formula, space group, case, functional, remark, result, expt.
hexagonal close-packed Ba, -, -, r²SCAN+D3(BJ), -, DOS within ~0.2 eV of EF 1.536 states/eV per atom; Fermi velocity averaged over the Fermi surface 2.787 10⁵ m/s, -
PtNi2, -, "(001) surface slab, around 11 angstroms thick, outermost nickel swapped out for copper", DFT (r2SCAN), -, DOS within ~0.2 eV of EF 0.985 states/eV per atom; spin polarization ratio near the Fermi energy -76.71 %; maximum atom-resolved spin moment 0.922 Bohr magnetons, -
Rb2SnZn2Te4, C2/m, "(010) surface, 8.9 Å film", HISS+SOC, -, theoretical bandgap energy 1.85 eV, -
Zr2Fe3Si, P63/mmc, "(10-10) facet, 4.3 Å thick", MACE-MPA-0 (machine-learned potential), -, E_surf 2.15 J/m^2, -
L12 TaCo3, -, "rhenium substituting for cobalt, site fraction 1/24", MS-B86bl, "doubtful: a missing or small moment may come from starting with too little spin, or none", DOS within ~0.4 eV of EF 0.765 states/eV per atom, -
Nb3In, P4/mmm, "neutral vacancy on the niobium sublattice (14-fold site), calculated in a cell of 32 atoms", DFT (PBEsol), -, DOS within ~0.4 eV of EF 0.728 states/eV per atom, -
Ca2Cu4ZnGa3, P-4m2, "neutral vacancy on the copper sublattice (site 3 of 3), calculated in a cell of 30 atoms", DFT (PBEsol), -, DOS within ~0.4 eV of EF 0.466 states/eV per atom, -
Mg2LaInSi, I4mm, "(100) facet, 4.4 Å thick", AM05, -, DOS within ~0.2 eV of EF 0.580 states/eV per atom, -
FrAuI2Cl, I4/mmm, "(100) facet, 4.1 Å thick", DFT (r2SCAN), -, theoretical direct band gap 0.796 eV, -
Sr3Bi2Se6, R-3m, "neutral vacancy on the selenium sublattice (next to 3 Bi and 3 Sr), relative to the pure elements, supercell of 33 atoms", PET-OMat-S+D3(BJ) (machine-learned potential), -, ΔEf 2.94 eV, -
Ti2TaCu6, P6/mmm, -, DFT (PBEsol), -, DOS within ~0.2 eV of EF 0.494 states/eV per atom; shear modulus (VRH average) 77.64 GPa; Hill-averaged Young's modulus 201.9 GPa; elastic stiffness coefficient c11 309.7 GPa; elastic stiffness coefficient c12 120.3 GPa; elastic stiffness coefficient c13 89.07 GPa, -
Ru2CuAl6, C2/m, "(100) facet, 8.4 Å thick", DFT (PBEsol), -, E_surf 1.71 J/m^2, -
RuOsTe4, P2/m, -, hybrid DFT (HSE06), -, theoretical bandgap energy 1.05 eV, -
tetragonal SrTiO3, I4/mcm, -, hybrid DFT (HSE06), -, CBM effective mass 0.57 m0, "electron mass 1.5 m_e (single crystal, quantum oscillations)"
HfWN, P3m1, -, PET-OMat-S (machine-learned potential), -, shear modulus (VRH average) 107.2 GPa; Hill-averaged Young's modulus 279.0 GPa; elastic stiffness coefficient c11 381.6 GPa; elastic stiffness coefficient c12 126.2 GPa; elastic stiffness coefficient c13 173.2 GPa; elastic stiffness coefficient c33 409.0 GPa, -
GaPb15S8Te8, Cm, -, DFT (PBEsol), -, lattice parameter a 14.79 angstrom; lattice constant b 17.00 angstrom; unit-cell parameter c 10.57 angstrom, -